{"compound": "ZnCoTe₂", "space_group": "P-3m1", "system": "-0.75% strain applied along the [11-20] axis", "method": "RPBE", "atomic volume [Å^3/atom]": 21.2}
{"compound": "VHfCSi", "space_group": "R3m", "system": "pressure: 10 GPa", "method": "CHGNet 0.3.0 (machine-learned potential)", "atomic volume [Å^3/atom]": 12.9}
{"compound": "AlY₂P₃", "space_group": "P-6m2", "method": "PET-MAD-S 1.6 (machine-learned potential)", "atomic volume [Å^3/atom]": 21.1}
{"compound": "α-lead fluoride", "space_group": "Pnma", "method": "optB88-vdW", "atomic volume [Å^3/atom]": 16.2, "measured": "volume = 16.01 Å³/atom (diffraction)"}
{"compound": "BeGeP₂", "space_group": "P3m1", "method": "GGA-PBEsol", "atomic volume [Å^3/atom]": 17.3}
{"compound": "Ba2SrTi3O9", "space_group": "Pm", "system": "+1.6% biaxial strain in the (001) plane", "method": "PET-MAD-S 1.6 (machine-learned potential)", "atomic volume [Å^3/atom]": 12.8}
{"compound": "AlInGa2O6", "space_group": "R3", "method": "MACE-MPA-0 (machine-learned potential)", "atomic volume [Å^3/atom]": 10.4}
{"compound": "NbSe₂F", "space_group": "Amm2", "method": "PET-MAD-S 1.6 (machine-learned potential)", "atomic volume [Å^3/atom]": 27.7}
{"compound": "SbTe₄", "space_group": "P4/mcc", "method": "PET-OMAD-S (machine-learned potential)", "atomic volume [Å^3/atom]": 30.9}
{"compound": "PtSi2C2Sn", "space_group": "Imm2", "system": "+2% uniaxial strain along [100]", "method": "PET-OMat-S (machine-learned potential)", "atomic volume [Å^3/atom]": 14.6}
{"compound": "HfNbC2", "space_group": "P4/mmm", "method": "PET-OMAD-S (machine-learned potential)", "atomic volume [Å^3/atom]": 11.6}
{"compound": "antifluorite rubidium sulfide", "method": "GGA-PBE", "atomic volume [Å^3/atom]": 40.9, "measured": "volume = 37.31 Å³/atom (diffraction)"}
{"compound": "WNbSi₄", "space_group": "P2₁/m", "system": "(001) plane strained biaxially by +2.4%", "method": "MACE-MPA-0 (machine-learned potential)", "atomic volume [Å^3/atom]": 14.5}
{"compound": "Al₄CuNi₃", "space_group": "R-3m", "system": "(0001) plane strained biaxially by +1%", "method": "SevenNet-l3i5 (machine-learned potential)", "atomic volume [Å^3/atom]": 12.4}
{"compound": "Zr3N4", "space_group": "I-43d", "method": "PET-OMat-S (machine-learned potential)", "atomic volume [Å^3/atom]": 16.0}
{"compound": "Nb₂TaTiN₄", "space_group": "P3m1", "method": "PET-MAD-S 1.6 (machine-learned potential)", "atomic volume [Å^3/atom]": 10.6}
{"compound": "Ge2PbC3", "space_group": "P3m1", "system": "-1.5% uniaxial strain along [0001]", "method": "MACE-MPA-0 (machine-learned potential)", "remark": "doubtful: it relaxed to a cell whose proportions differ from the given one's by over 8%", "atomic volume [Å^3/atom]": 14.7}
{"compound": "Cu₂GeO₂", "space_group": "C2/c", "method": "GGA-PBE", "atomic volume [Å^3/atom]": 13.7}
{"compound": "Pb₂ZrBa₃O₉", "space_group": "P-3m1", "method": "GGA-PBEsol", "atomic volume [Å^3/atom]": 15.3}
{"compound": "aluminum diboride", "space_group": "P6/mmm", "method": "GGA-PBE", "atomic volume [Å^3/atom]": 8.6}
{"compound": "GaInN₂", "space_group": "Cm", "method": "MACE-MPA-0 (machine-learned potential)", "atomic volume [Å^3/atom]": 13.8}
{"compound": "CuPt", "space_group": "Pm-3m", "method": "GGA-PBE", "atomic volume [Å^3/atom]": 13.8}
{"compound": "NiCo₂Si₆", "space_group": "P-3m1", "method": "GGA-PBEsol", "atomic volume [Å^3/atom]": 12.6}
{"compound": "MoSTe", "space_group": "Cm", "system": "+3% uniaxial strain along [001]", "method": "PET-OMat-S+D3(BJ) (machine-learned potential)", "atomic volume [Å^3/atom]": 21.5}